DFT results

* orpiment (arsenic trisulfide): PET-MAD-S 1.6+D3(BJ) (machine-learned potential) atomic volume 23.7 Å^3/atom [measured: volume = 23.14 Å³/atom (diffraction)]